{"formula": "La2RhZn16 intermetallic", "sg": "R3m", "xc": "r2SCAN meta-GGA", "relative spread of the superconducting gap over the Fermi surface (r2SCAN, with any SOC correction) [%]": 12, "clean-limit λ_L (r2SCAN, SOC-corrected where applicable) [nm]": 76, "clean-limit coherence length (r2SCAN, with any SOC correction) [nm]": 304, "product λ⟨ω²⟩ of EPC constant and mean square phonon frequency in r2SCAN, with any SOC correction [meV²]": 117, "logarithmic average phonon frequency ω_log [meV]": 13.2}
{"formula": "TaW3", "sg": "Fm-3m", "xc": "G0W0 from r2SCAN", "τ_e at 2 eV (G₀W₀) [fs]": 20.9, "electron inelastic mean free path λ at 2 eV in the G0W0 approximation [nm]": 16.8, "electron inelastic mean free path λ at 5 eV in the G0W0 approximation [nm]": 1.3, "G0W0 hole lifetime at 2 eV [fs]": 10.1, "inelastic scattering length of holes at 2 eV in the G0W0 approximation [nm]": 4.4}
{"formula": "SmNbB4", "sg": "Cmmm", "case": "(110) surface", "xc": "r2SCAN meta-GGA", "E_vac − E_F [eV]": 4.02}
{"formula": "chalcopyrite CuAlSe2", "xc": "B3LYP", "heat of formation [eV/atom]": -0.92}
{"formula": "lithium magnesium aluminum fluoride (LiMgAlF6)", "sg": "P321", "xc": "an optimally tuned hybrid (PBE-based)", "calculated difference between the minimum direct gap and the fundamental gap with the optimally tuned hybrid functional [eV]": 0.00, "SR exact-exchange weight from optimal tuning [%]": 48.0, "quadratic spread of the Wannier function used to tune the functional [Å²]": 0.53}
{"formula": "CsBe2(BO3)F2", "sg": "R32", "xc": "r2SCANh", "net magnetic moment μ [Bohr magnetons per atom]": 0.00}
{"formula": "zinc beryllium sulfide (Zn3BeS4)", "sg": "R3m", "xc": "HSE06, without spin-orbit coupling", "calculated band gap energy E_g of the photodiode material [eV]": 3.83}
{"formula": "Li4Ca2MgSi2N6", "sg": "C2/m", "xc": "Boltzmann equation in r2SCAN", "off-diagonal fraction κ_OD/κ_L at 300 K (BTE, r2SCAN) [%]": 7.00, "anisotropy factor κ_lat(max)/κ_lat(min) at T = 300 K from the BTE with the r2SCAN meta-GGA": 1.67, "r2SCAN BTE phonon thermal conductivity κ_ph in the direction of poorest heat conduction at 300 K [W/mK]": 5.95, "mean fractional phonon linewidth ⟨Γ/ω⟩ at T = 300 K from r²SCAN [%]": 2.2, "orientationally averaged κ_lat at 300 K from r2SCAN [W/mK]": 7.4}
{"formula": "Mn6Rh6Ga3Ge", "sg": "R-3m", "xc": "r2SCAN meta-GGA", "heat of formation [eV/atom]": -0.55}
{"formula": "zinc thallium antimonide (Zn2TlSb2)", "sg": "I4cm", "case": "(301) facet", "xc": "r2SCAN meta-GGA", "specific surface energy [J/m²]": 0.38}
{"formula": "V2O3", "sg": "Ibca", "xc": "r2SCAN+U", "density [g cm⁻³]": 4.78, "signed distance to the hull of all other phases (positive above) [meV/atom]": -46, "measured": "V2O3 (R-3c): density 4.87 g/cm³ (293 K)"}
{"formula": "barium copper arsenide (BaCu4As3)", "sg": "P4/mmm", "case": "(101) facet", "xc": "r2SCAN meta-GGA", "specific surface energy [J/m²]": 0.67}
{"formula": "vanadium germanide (V7Ge)", "sg": "Pm-3", "xc": "Meep, on r2SCAN", "extinction ratio of the wire-grid polariser at a wavelength of 248 nm [dB]": 29.5, "wire grid polarizer transmission (248 nm) [%]": 54}
{"formula": "BaCa2MgSi2O8", "sg": "P-3", "xc": "r2SCAN+rVV10", "cell volume per atom [Å³ per atom]": 12.2, "measured": "volume 12.38 Å³/atom (diffraction)"}
{"formula": "monazite-type SrSeO4", "xc": "r2SCAN+rVV10", "net magnetic moment μ [Bohr magnetons per atom]": 0.00}
{"formula": "TaRhGa intermetallic", "sg": "P-62m", "xc": "r2SCAN+rVV10", "heat of formation [eV/atom]": -0.58}
{"formula": "MgSbF5(001) surface", "sg": "P2_1/c", "xc": "r2SCAN meta-GGA", "specific surface energy [J/m²]": 0.45}
{"formula": "BaLaMgRuO6", "sg": "Cm", "case": "(010) surface", "xc": "r2SCAN meta-GGA", "specific surface energy [J/m²]": 1.33}
{"formula": "Zr3TiO8", "sg": "P-43m", "xc": "r2SCAN meta-GGA", "optical dielectric constant calculated with r2SCAN": 5.32}
{"formula": "Mg2Si2SbP3", "sg": "C2", "case": "(210) surface", "xc": "r2SCAN meta-GGA", "specific surface energy [J/m²]": 0.78}
{"formula": "nickel manganese titanium oxide (NiMnTiO4)", "sg": "P4_322", "xc": "r2SCAN+U", "bulk modulus [GPa]": 170}
{"formula": "brownmillerite Ca2Al2O5", "xc": "DD-RSH-CAM", "calculated minimum direct energy gap less the fundamental gap with the dielectric-dependent range-separated hybrid DD-RSH-CAM [eV]": 0.00}
{"formula": "ZnSnAsP(121) surface", "sg": "I2_12_12_1", "xc": "r2SCAN meta-GGA", "specific surface energy [J/m²]": 0.77}
{"formula": "calcium cadmium sulfide (Ca3CdS4)", "sg": "P-43m", "xc": "r2SCAN meta-GGA", "net magnetic moment μ [Bohr magnetons per atom]": 0.00}